DFT results

DFT-PBEsol gives PbSi5N8 [R-3m] a theoretical band gap of 0.85 eV.
DFT-PBE predicts that rhombohedral ZnHg6SeTe6 [R3m] (+2% biaxial strain parallel to (0001), zero out-of-plane strain) has a theoretical band gap of 0.00 eV.
DFT-PBEsol gives monoclinic InScSi2O7 [C2] ((001) biaxial strain, ε = +1%) a theoretical band gap of 3.51 eV.
AM05 gives rhombohedral MnCoLuO4 [R3m] a theoretical band gap of 0.00 eV.
DFT-PBE predicts that rhombohedral AlCo [R-3m] (ε_[11-20] = -0.75%, uniaxial) has a theoretical band gap of 0.00 eV. In the lab, unstrained AlCo (Pm-3m) shows a band gap of 0 eV (metallic, no gap).
hybrid DFT (HSE06) gives MgGeZn2O4 [P3m1] a theoretical band gap of 1.96 eV.
HSE06@PBE gives CsPt2Se3 [R-3m] (+1% biaxial strain in the (0001) plane, other dimensions held) a theoretical band gap of 1.64 eV.
WC gives tetragonal ordered Cd0.5Zn0.5O [P4/nmm] a theoretical band gap of 0.00 eV.
DFT (r2SCAN) predicts that NbWMo2S8 [Cm] (at 1.5 GPa) has a theoretical band gap of 0.00 eV.
PBE0@PBE predicts that low cristobalite (SiO2) (ε_[100] = +2.4%, uniaxial) has a theoretical band gap of 8.11 eV. In the lab, unstrained SiO2 (phase not stated) shows a band gap of 9.0 eV (300 K).
PW91 predicts that monoclinic ordered NiSi0.25Ge0.75 [Pm] has a theoretical band gap of 0.00 eV.
hybrid DFT (HSE06) gives orthorhombic BP [Fmm2] a theoretical band gap of 0.59 eV. In the lab, BP (F-43m) shows a band gap of 2.0 eV (300 K).
DFT (LDA) predicts that a two-dimensional crystal of InS (uniaxially strained by +1.5% along a shortest lattice vector) has a theoretical band gap of 1.68 eV.
DFT-PBEsol predicts that orthorhombic SnHf3O8 [Immm] has a theoretical band gap of 2.68 eV.
rev-vdW-DF2 gives monoclinic MoW2Ge2Si4 [Cm] a theoretical band gap of 0.00 eV.
rVV10 gives BiAs [R3m] (on the lattice of BiSb) a theoretical band gap of 0.00 eV.
RPBE predicts that tetragonal Sc2YLaO6 [P4/mmm] (using the LaYAl2O6 cell parameters) has a theoretical band gap of 2.51 eV.
HSEsol predicts that tetragonal RuHfSr2O6 [I4/m] has a theoretical band gap of 0.00 eV.
GFN1-xTB (tight binding) predicts that W3MoS8 [P-6m2] has a theoretical band gap of 0.81 eV. In the lab, Mo0.25W0.75S2 (alloy, P63/mmc) shows an optical gap of 1.9 eV (1 layer, reflectance contrast at room temperature).
revTPSS predicts that In2Al3Sb5 [R3m] has a theoretical band gap of 0.83 eV.
DFT (LDA) predicts that monoclinic Sn2K2Se5 [C2/c] has a theoretical band gap of 0.81 eV.
DFT-PBE predicts that TiNb2N3 [C2/c] has a theoretical band gap of 0.00 eV.
DFT-PBE gives orthorhombic ZnNi4O5 [Immm] ((001) biaxial strain, ε = +1%) a theoretical band gap of 0.00 eV.
B3LYP gives γ-VLi3O4 (ε_[001] = +1.5%, uniaxial) a theoretical band gap of 5.76 eV. In the lab, unstrained VLi3O4 (Pmn21) shows an optical gap of 3.87 eV (single crystal, UV-visible transmission edge).